Simulation summary

Within HSE06+D3(BJ), C8H6I4 in P-1 (at 3 GPa) is found to have a calculated VBM–CBM gap of 2.98 eV.

In experiments on CS14 (R-3m), the volume is 25.30 Å³/atom (diffraction). Within r²SCAN+D3(BJ)-ATM, CS14 in R-3m is found to have an average volume per atom of 25.8 A^3/atom.

Within r²SCAN+D3(BJ), C20H14N2S6 in P2_1/c (at 4.5 GPa) (remark: without LO-TO splitting) is found to have a highest phonon wavenumber at q = 0 (without LO–TO splitting) of 3226 cm-1.

Within rev-vdW-DF2, Sn3HfS4Se2Te2 in Cm (-2.4% biaxial strain in the (001) plane, other dimensions held) is found to have a calculated VBM–CBM gap of 0.00 eV.